Calculated properties

Q: What does PET-OMat-S (machine-learned potential) give for GeHfCSn (R3m, no. 160)?
A: The volume is 21.1 Å³ per atom.

Task: estimate the DFT-PBEsol result for zinc-blende CdS (F-43m) (at 2 GPa).
Answer: volume 24.1 Å³ per atom
Experiment gives CdS (F-43m) at ambient pressure a volume of 24.81 Å³/atom (diffraction).

Q: What does DFT-PBE give for LaYAl2O6 (R32, no. 155) (+2% biaxial strain in the (0001) plane)?
A: The volume is 11.1 Å³ per atom.

Task: estimate the DFT (LDA) result for ordered Ge0.5Si0.5O2 (I-4, no. 82) (+2.25% biaxial strain in the (001) plane).
Answer: volume 15.3 Å³ per atom

Q: What does DFT (r2SCAN) give for PtSn4 (Ccce, no. 68) (+1.5% biaxial strain in the (001) plane)?
A: The volume is 24.4 Å³ per atom.
Measurements on unstrained PtSn4 (Ccce) find a volume of 23.39 Å³/atom (diffraction).

Task: estimate the DFT (LDA) result for rock-salt SnSe (Fm-3m, no. 225).
Answer: volume 25.5 Å³ per atom
In the lab, it shows a volume of 27.27 Å³/atom (diffraction).

Task: estimate the CHGNet 0.3.0 (machine-learned potential) result for rock-salt ScN (Fm-3m).
Answer: volume 11.6 Å³ per atom
In experiments on ScN (Fm-3m), the volume is 11.46 Å³/atom (diffraction).

Task: estimate the DFT (r2SCAN) result for Ga3AlAs3Sb (Cm, no. 8) (-1.6% uniaxial strain along [001]).
Answer: volume 24.1 Å³ per atom

Q: What does DFT-PBEsol give for S (P3121)?
A: The volume is 24.9 Å³ per atom.
When S (Fddd) is measured, the volume is 25.52 Å³/atom (diffraction).

Q: What does PET-MAD-S 1.6 (machine-learned potential) give for Pt2Pd2GeSi (Cm, no. 8) (remark: doubtful)?
A: The volume is 15.8 Å³ per atom.

Task: estimate the PBE+D3(BJ) result for SnZr2MoS8 (P3m1, no. 156).
Answer: volume 20.6 Å³ per atom

Task: estimate the MACE-MPA-0 (machine-learned potential) result for Ag3Cu2NiSn2 (Pmm2, no. 25) (-2.25% biaxial strain in the (001) plane).
Answer: volume 16.6 Å³ per atom

Q: What does MACE-MPA-0+D3(BJ) (machine-learned potential) give for SrGeO3 (R32, no. 155)?
A: The volume is 13.0 Å³ per atom.
In the lab, SrGeO3 (C2/c) shows a volume of 15.91 Å³/atom (293 K, diffraction).

Q: What does DFT-PBEsol give for YSc2AlN4 (Cm, no. 8) (Cm order with 54% unlike pairs)?
A: The volume is 11.3 Å³ per atom.

Q: What does DFT (LDA) give for hexagonal Ge2Sb2Te5 (P-3m1)?
A: The volume is 28.8 Å³ per atom.

Q: What does DFT (LDA) give for Sn5Ge3O8 (Cm)?
A: The volume is 15.5 Å³ per atom.

Q: What does PBE+D3(BJ) give for W2MoReSe8 (P3m1, no. 156) (+2% uniaxial strain along [1-100])?
A: The volume is 19.9 Å³ per atom.

Task: estimate the DFT (LDA) result for MoSeO4 (P2/m) (at 7.5 GPa).
Answer: volume 10.9 Å³ per atom

Q: What does DFT (r2SCAN) give for Sc4GaAlAs6 (P3m1, no. 156)?
A: The volume is 26.5 Å³ per atom.

Task: estimate the DFT (r2SCAN) result for Sc2CO (R-3m).
Answer: volume 12.1 Å³ per atom

Task: estimate the PET-OMat-S (machine-learned potential) result for SrCoNO2 (P4/mmm, no. 123).
Answer: volume 11.7 Å³ per atom

Task: estimate the PBE+U result for ErGdAl6 (R3m, no. 160).
Answer: volume 19.6 Å³ per atom

Task: estimate the PET-OMat-S (machine-learned potential) result for CuAuO2 (R-3m, no. 166).
Answer: volume 14.6 Å³ per atom

Q: What does PET-OMAD-S (machine-learned potential) give for D022 NbAl3?
A: The volume is 15.7 Å³ per atom.